DFT results

1. Mo2NbO6 (P42/mnm), biaxial ε_∥ = +1.5%, (100) plane: DFT (PBEsol) density of states within about 0.4 eV of the Fermi level 0.403 states/eV per atom, energy relative to the unstrained cell 3.621 meV/atom, mean in-plane stress, positive in tension 3.621 GPa
2. GaSb5 (C2/c), at a pressure of 6 GPa: rev-vdW-DF2 density of states within about 0.4 eV of the Fermi level 0.484 states/eV per atom
3. MnNiTe2O8 (P-3m1), on the lattice of MnNiSe2O8: DFT (PBEsol) density of states within about 0.4 eV of the Fermi level 0.214 states/eV per atom, spin polarisation near the Fermi level 34.20 %, largest spin moment on one atom 4.255 μB
4. Sn6Ru5Co (C2/m), biaxial ε_∥ = -1.2%, (001) plane: DFT (r2SCAN) density of states within about 0.4 eV of the Fermi level 0.632 states/eV per atom, spin polarisation near the Fermi level -33.21 %, largest spin moment on one atom 1.884 μB
5. GaMnAg2Se4 (Ama2): DFT (PBEsol) density of states within about 0.4 eV of the Fermi level 0.391 states/eV per atom, spin polarisation near the Fermi level 42.70 %, largest spin moment on one atom 3.989 μB, energy relative to the I-4 order 26.05 meV/atom
6. SnGaMn (I4/mmm), FM spin arrangement: optB86b-vdW density of states within about 0.4 eV of the Fermi level 0.622 states/eV per atom, spin polarisation near the Fermi level -9.75 %, largest spin moment on one atom 2.251 μB
7. CoScC (P42/mmc), treated as non-magnetic: DFT (r2SCAN) density of states within about 0.4 eV of the Fermi level 0.601 states/eV per atom
8. ReW2TaS8 (Cm), uniaxial [001] strain of +2%, laterally clamped: DFT (LDA) density of states within about 0.4 eV of the Fermi level 0.358 states/eV per atom
9. Pt3Pd5V4 (C2), +4.5% biaxial strain in (001), no Poisson relaxation: DFT (PBEsol) density of states within about 0.4 eV of the Fermi level 0.908 states/eV per atom, energy relative to the unstrained cell 80.17 meV/atom, mean in-plane stress, positive in tension 18.27 GPa
10. B6P3BiSb2 (P3m1): DFT (PBEsol) density of states within about 0.4 eV of the Fermi level 0.066 states/eV per atom, shear modulus (Hill average) 94.42 GPa, Young's modulus (Hill average) 225.5 GPa, elastic constant C11 250.4 GPa, elastic constant C12 65.03 GPa, elastic constant C13 42.53 GPa
11. Ta6W5Mo (Immm): DFT (PBEsol) density of states within about 0.4 eV of the Fermi level 0.732 states/eV per atom, shear modulus (Hill average) 79.24 GPa, Young's modulus (Hill average) 215.8 GPa, Poisson's ratio (Hill average) 0.362, longitudinal speed of sound in a polycrystal 4.552 km/s, transverse speed of sound in a polycrystal 2.119 km/s
12. ZnCoHfSc (P4mm), (100)-layered antiferromagnetic order: DFT (PBEsol) density of states within about 0.4 eV of the Fermi level 0.779 states/eV per atom, energy relative to the ferromagnetic start 3.72 meV per Co atom
13. Ga5InFe2Sc8 (I4/mmm): DFT (r2SCAN) density of states within about 0.4 eV of the Fermi level 0.406 states/eV per atom
14. ZrSeTe (P1): rev-vdW-DF2 density of states within about 0.4 eV of the Fermi level 0.251 states/eV per atom
15. Ir12Co2Ni (I4/m): MS0 density of states within about 0.4 eV of the Fermi level 0.884 states/eV per atom, spin polarisation near the Fermi level 0.92 %, largest spin moment on one atom 1.971 μB
16. PtIrCoTi (P4222): N12 density of states within about 0.4 eV of the Fermi level 1.100 states/eV per atom, spin polarisation near the Fermi level -40.98 %, largest spin moment on one atom 1.359 μB
17. Pt3Fe4Mn (Pm), +2% biaxial strain in (001), no Poisson relaxation: DFT (r2SCAN) density of states within about 0.4 eV of the Fermi level 0.690 states/eV per atom, largest spin moment on one atom 3.944 μB, energy relative to the unstrained cell 12.91 meV/atom, mean in-plane stress, positive in tension 7.212 GPa
18. YPo (R-3m): optB86b-vdW+U+SOC density of states within about 0.4 eV of the Fermi level 0.678 states/eV per atom
19. PdFe3Ir3 (Cmcm), at a pressure of 3 GPa: DFT (PBEsol) density of states within about 0.4 eV of the Fermi level 1.164 states/eV per atom, largest spin moment on one atom 2.493 μB
20. tantalum disulfide (Pa-3): rev-vdW-DF2 density of states within about 0.4 eV of the Fermi level 0.896 states/eV per atom, energy relative to the R-3m structure 397.4 meV/atom
21. Ni3PtS6 (R3): DFT (PBEsol) density of states within about 0.4 eV of the Fermi level 0.563 states/eV per atom
22. hexagonal Laves phase Co3Mn2Ge: PBEsol+SOC density of states within about 0.4 eV of the Fermi level 1.064 states/eV per atom, largest spin moment on one atom 3.487 μB, largest orbital moment on one atom, in size 0.074 μB
23. ZrNbW4Cr2N4 (I4mm): DFT (LDA) density of states within about 0.4 eV of the Fermi level 0.365 states/eV per atom
24. ZrHf3Se3Te5 (P3m1), at a pressure of 1 GPa: N12-SX density of states within about 0.4 eV of the Fermi level 0.139 states/eV per atom
25. MoVSi (Pnma): WC density of states within about 0.4 eV of the Fermi level 0.822 states/eV per atom
26. PdPt6Fe5 (Cmmm): WC density of states within about 0.4 eV of the Fermi level 0.864 states/eV per atom, spin polarisation near the Fermi level -39.74 %, largest spin moment on one atom 3.124 μB
27. Ca4Ni4Si3Ge (R3), on the lattice of Ca4Pt4Si3Ge: v2-sregTM density of states within about 0.4 eV of the Fermi level 0.435 states/eV per atom
28. hafnium diarsenide (Pnma): OFR2 density of states within about 0.4 eV of the Fermi level 0.140 states/eV per atom
29. BaW7O9 (P4/mmm): BEEF-vdW density of states within about 0.4 eV of the Fermi level 0.565 states/eV per atom
30. BiSnAu2 (P-6m2), P-6m2 chemical order, 100% hetero-pairs: DFT (r2SCAN) density of states within about 0.4 eV of the Fermi level 0.394 states/eV per atom, energy relative to the P3m1 order 2.288 meV/atom
31. In8RhU2 (P4/mmm): HISS (remark: not the ground state) density of states within about 0.4 eV of the Fermi level 0.290 states/eV per atom, spin polarisation near the Fermi level -7.41 %, largest spin moment on one atom 2.666 μB [experiment: ordered moment 1.7 μB (single crystal, for U, single-crystal neutron diffraction)]
32. NbSn2TiSe8 (P3m1), -3% biaxial strain in (0001), no Poisson relaxation: OFR2 density of states within about 0.4 eV of the Fermi level 0.288 states/eV per atom